DFT results

r2SCAN gives CsH2P (Cm) an E_form of -0.38 eV atom⁻¹.
PBEsol gives CaY2TiO6 (R3) an E_form of -3.38 eV atom⁻¹.
LDA gives VNi5 (Cmmm) (remark: doubtful: it includes the strain energy of another functional's geometry) an E_form of -0.19 eV atom⁻¹.
PBEsol+SOC predicts that Ba4P2IBr (P2/m) has an E_form of -1.59 eV atom⁻¹.
r2SCAN gives KLiHgF6 (P312) an E_form of -1.91 eV atom⁻¹.
r2SCAN gives Ba2PtSe (P4/mmm) an E_form of -1.56 eV atom⁻¹.
r²SCAN+rVV10 gives Ru2Ni4AlGe5 (I4/mmm) an E_form of -0.17 eV atom⁻¹.
r2SCAN predicts that Ba2CrTaO6 (Fm-3m) (remark: not the ground state) has an E_form of -3.12 eV atom⁻¹.
HSE06+D3(BJ) predicts that Ga2In2Te5Se (Cm) has an E_form of -0.39 eV atom⁻¹.
BEEF-vdW gives Ba4BiTaO8 (Cmmm) an E_form of -2.66 eV atom⁻¹.
r2SCAN predicts that HfWO5 (Amm2) has an E_form of -2.79 eV atom⁻¹.
rSCAN gives In4N3P (Pm) (remark: doubtful: it includes the strain energy of another functional's geometry) an E_form of -0.04 eV atom⁻¹.
PBEsol gives SrCaIr2Si2 (P4mm) an E_form of -0.78 eV atom⁻¹.
HSE06 gives YbMg2Sb2 (P-3m1) an E_form of -0.84 eV atom⁻¹.
PBEsol predicts that B4NP2As (Pm) has an E_form of -0.22 eV atom⁻¹.
LDA gives Cu3In (Pm-3m) an E_form of 0.03 eV atom⁻¹.
LDA predicts that Ti2Nb2VN5 (P3m1) (remark: doubtful: it includes the strain energy of another functional's geometry) has an E_form of -1.87 eV atom⁻¹.
LDA predicts that Ru2Ni (I4/mmm) (remark: doubtful: it includes the strain energy of another functional's geometry) has an E_form of 0.15 eV atom⁻¹.
PBEsol predicts that Pt2Si (Fm-3m) has an E_form of -0.74 eV atom⁻¹. In the lab, Pt2Si (I4/mmm) shows a formation enthalpy of -190 kJ/mol (298.15 K, calorimetry).
TM predicts that Sr3Al2S6 (I4/mmm) has an E_form of -1.70 eV atom⁻¹.
SCAN predicts that K2NbRuO6 (Fm-3m) (remark: doubtful: it includes the strain energy of another functional's geometry) has an E_form of -2.04 eV atom⁻¹.
PBEsol gives MoRu3Si2 (P4/mmm) an E_form of -0.51 eV atom⁻¹.
r²SCAN+D3(BJ)-ATM predicts that Zn2SiGePAs3 (P1) has an E_form of -0.27 eV atom⁻¹.
RPA@r²SCAN predicts that TaNbVN3 (P-6) has an E_form of -1.11 eV atom⁻¹.